We ran MACE-MPA-0 (machine-learned potential) on Li2InSi (P63/mmc) (at 2 GPa) and found that its volume is 19.0 Å³/atom.
When MgMn$_5$O$_7$F (R3m) is calculated with DFT (r2SCAN), the net magnetic moment is 0.86 μB/atom.
When TiTaNbC$_3$ (I4mm) is calculated with RPBE, the volume is 11.1 Å³/atom.
When hexagonal graphite (carbon) (+2.25% shear strain between [1-100] and [11-20]) is calculated with PBE+D2, the computed band gap is 0.00 eV. When unstrained C (graphite, P63/mmc) is measured, the band gap is 0.0 eV (0 K).
When PtMoSe$_2$Te$_2$ (P3m1) is calculated with r2SCAN+D3(BJ), the volume is 23.3 Å³/atom.
We ran DFT-PBEsol on Ga$_5$AlP$_6$ (Pm) (-3% biaxial strain in the (001) plane) and found that its lattice constant a is 6.463 Å, its lattice constant b is 3.734 Å, its lattice constant c is 9.567 Å, its density is 4.038 g/cm³, its mean distance to the nearest neighbour is 2.313 Å and its shortest distance from P to its first shell of neighbours is 2.311 Å.
When Sr2SnZrO6 (Fm-3m) is calculated with DFT (r2SCAN) (remark: doubtful), the hole mass (harmonic mean over directions) is 1.224 m_e.
We ran DFT (r2SCAN) on KVSiO$_4$ (P6$_3$) and found that its largest spin moment on one atom is 1.820 μB.
We ran PET-MAD-S 1.6 (machine-learned potential) on In$_5$AlP$_2$As$_4$ (Pm) and found that its elastic Debye temperature is 266.2 K.
We ran DFT (r2SCAN) on α-cuprous aluminum tetrachloride (+3% shear strain between [001] and [110]) and found that its hole mass (harmonic mean over directions) is 2.813 m_e.
When Li$_4$NiSi$_2$O$_7$ (Cc) is calculated with DFT (r2SCAN), the net magnetic moment is 0.14 μB/atom.
When Ta$_3$Nb$_2$C$_5$ (R$\bar{3}$m) (-0.5% biaxial strain in the (0001) plane) is calculated with DFT (r2SCAN), the density of states within about 0.2 eV of the Fermi level is 0.329 states/eV per atom, the energy relative to the unstrained cell is 1.211 meV/atom and the mean in-plane stress, positive in tension is -3.276 GPa.
When Mg$_2$SSe (P$\bar{4}$m2) is calculated with DFT (r2SCAN), the computed band gap is 3.48 eV.
We ran DFT-PBE on ScPb$_2$SbO$_6$ (Imm2) (-1.6% biaxial strain in the (100) plane) and found that its longest distance from Sb to its first shell of neighbours is 2.025 Å and its strain normal to the (100) plane is 1.011 %.
We ran DFT (r2SCAN) on zinc blende ZnS and found that its volume is 19.4 Å³/atom. As measured, it has a volume of 19.09 Å³/atom (diffraction).
We ran DFT-PBE on VW$_2$NbS$_8$ (Pmm2) (remark: doubtful: it includes the strain energy of another functional's geometry) and found that its formation energy is -0.88 eV/atom.
We ran DFT-PBEsol on CdPbSSe (R3m) (-1% biaxial strain in the (10-10) plane) and found that its lattice constant c is 19.71 Å, its density is 7.559 g/cm³, its mean distance to the nearest neighbour is 2.797 Å, its shortest distance from S to its first shell of neighbours is 2.715 Å, its longest distance from S to its first shell of neighbours is 2.954 Å and its strain normal to the (10-10) plane is 1.089 %.
We ran HSE06@PBE on a sheet of Si4Ge2As3P3 (remark: doubtful) and found that its electron affinity is 3.53 eV.
We ran vdW-DF-C09 on D022 tantalum trialuminide (-2% uniaxial strain along [001]) and found that its volume is 15.6 Å³/atom. Experiment gives unstrained TaAl3 (I4/mmm) a volume of 15.75 Å³/atom (293 K, diffraction).
We ran HSE06@PBE on MgZn$_3$O$_4$ (P3m1) (-2.4% biaxial strain in the (0001) plane) and found that its computed band gap is 2.98 eV. When Mg0.25Zn0.75O (alloy, wurtzite, P63mc) is measured, the band gap is 3.8 eV (film, 300 K, optical absorption).
When FeTeS (Pmn21) (+2.25% shear strain between [001] and [100]) is calculated with DFT-PBE, the computed smallest direct gap is 0.528 eV.
When AgCuBr$_2$ (R3m) (+0.75% uniaxial strain along [0001]) is calculated with PET-OMAD-S (machine-learned potential), the energy relative to the unstrained cell is 0.173 meV/atom and the uniaxial stress, positive in tension is 0.302 GPa.
When TiSiC$_2$ (P3m1) is calculated with DFT (r2SCAN), the mean electron effective mass is 0.74 m_e.
When InAlN2 (R-3m) is calculated with mBJ, the computed band gap is 2.61 eV. In experiments on Al0.5In0.5N (alloy, wurtzite, P63mc), the optical gap is 2.56 eV (film, sputtered on sapphire, degenerate n-type 10^20-10^21 cm-3, Burstein-Moss shifted).
When stishovite (silica) is calculated with DFT-PBE, the hole mass (harmonic mean over directions) is 1.290 m_e.
When Ca$_2$ZrTiO$_6$ (I4/m) is calculated with WC, the lowest optical phonon at the zone centre (negative if imaginary) is -134.4 cm⁻¹.
We ran PET-OMAD-S (machine-learned potential) on Nb$_2$AsP (Imm2) (+2% biaxial strain in the (001) plane) (remark: without LO-TO splitting) and found that its highest zone-center phonon frequency is 351 cm-1.
When FePt2Ni (P4/mmm) (at 1.5 GPa) is calculated with SevenNet-l3i5 (machine-learned potential), the volume is 13.7 Å³/atom.
We ran DFT-PBEsol on Ruddlesden–Popper Sr$_3$V$_2$O$_7$ (+2% uniaxial strain along [001]) and found that its density of states within about 0.4 eV of the Fermi level is 0.302 states/eV per atom, its energy relative to the unstrained cell is 3.041 meV/atom and its uniaxial stress, positive in tension is 4.280 GPa.
We ran DFT (LDA) on a 2D slab of IrAsI (+1.5% biaxial strain in its plane) (remark: doubtful) and found that its work function is 4.46 eV.
We ran PET-OMat-S+D3(BJ) (machine-learned potential) on InGa$_3$Se$_3$S (P3m1) (+1% biaxial strain in the (0001) plane) and found that its lowest optical phonon at the zone centre (negative if imaginary) is 19.83 cm⁻¹.
We ran hybrid DFT (HSE06) on HfZrO4 (C2/m) and found that its computed smallest direct gap is 5.973 eV.